| formula | symmetry | system | theory | remark | result | measured |
|---|---|---|---|---|---|---|
| (001)-oriented monoclinic intermetallic V8MoCr2 surface | C2/m | - | DFT (r2SCAN) | - | surface energy 2.7 J/m2 | - |
| rhombohedral lithium calcium hydride (LiCaH3) | R-3c | - | hybrid DFT (HSE06) | - | calculated band gap 3.5 eV | - |
| BiAlS2 | P21 | - | hybrid DFT (HSE06) | without spin-orbit coupling | calculated band gap 0.9 eV | - |
| cubic vanadium tin silicide (V6SnSi) | Pm-3 | - | DFT (PBEsol) | - | calculated band gap 0.0 eV | - |
| tetragonal lithium scandate | I41/amd | - | DFT (r2SCAN) | - | calculated band gap 4.5 eV | - |
| tetragonal YZnAsO | P4/nmm | - | r2SCAN+rVV10 | - | calculated band gap 1.6 eV | band gap 1.9 eV (optical) |
| MgCrVO4 | Imma | - | hybrid DFT (HSE06) | - | calculated band gap 2.7 eV | - |
| (02-21)-oriented rhombohedral intermetallic Hf2NiAl3 surface | R-3m | - | DFT (r2SCAN) | - | work function 4.1 eV | - |
| CaMgNi4 | F-43m | (311) surface | DFT (r2SCAN) | - | surface energy 1.5 J/m2 | - |
| (11-22)-oriented hexagonal intermetallic YGa2 surface | P6/mmm | - | r2SCAN+rVV10 | - | surface energy 1.4 J/m2 | - |
| Co3GeSe5 | P2/m | - | DFT (r2SCAN) | - | net magnetic moment 0.1 μB/atom | - |
| tetragonal Ag2MgGeTe4 | I-42m | - | DFT (r2SCAN) | - | bulk modulus 42 GPa | - |
| Tl3S2 | Pm | (010) surface | r2SCAN+rVV10 | - | surface energy 0.5 J/m2 | - |
| chalcopyrite zinc silicon phosphide | - | - | LAK | - | calculated least direct gap 2.01 eV | smallest direct gap 3.03 eV (80 K, thermoreflection) |
| orthorhombic strontium azide | Fddd | - | DFT (r2SCAN) | - | formation energy -0.2 eV/atom | formation enthalpy 8.8 kJ/mol (298 K) |
| orthorhombic nickel lead silicide (Ni2PbSi) | Pbcm | - | DFT (r2SCAN) | - | volume 15 Å³/atom | - |
| boron oxide-II | - | - | diffusion Monte Carlo on cohesion (with LDA's fixed nodes) | - | cohesive energy by diffusion Monte Carlo 6.69 eV per atom | B2O3 (phase not stated): cohesive energy 6.467 eV per atom (heats of formation) |
| orthorhombic intermetallic EuNi2Ga3 | Cmcm | - | DFT (r2SCAN) | - | largest atomic moment 6.81 μB; magnetisation 0.00 T; size of the spin polarisation at Fermi level 0.00 %; lead of parallel spins over the best other order -6 meV per magnetic atom | - |
| tetragonal strontium platinum hydride (Sr2PtH6) | I4/mmm | - | DFT (r2SCAN) | - | net magnetic moment 0.0 μB/atom | - |
| (113)-oriented tetragonal intermetallic Mg15HgIn4 surface | P4/mmm | - | DFT (r2SCAN) | - | work function 3.8 eV | - |
| Fe4Ir | R-3m | - | DFT (r2SCAN) | - | volume 13 Å³/atom | - |
| (001)-oriented monoclinic TlSeS surface | C2/c | - | r2SCAN+rVV10 | - | surface energy 0.3 J/m2 | - |
| cubic magnesium scandium oxide (MgSc2O4) | Fd-3m | - | AFQMC on cohesion (against r2SCAN) | - | correction by AFQMC to the cohesive energy -0.04 eV per atom | - |
| hexagonal titanium indium nitride (Ti2InN) | P63/mmc | - | DFT (r2SCAN) | - | formation energy -1.2 eV/atom | - |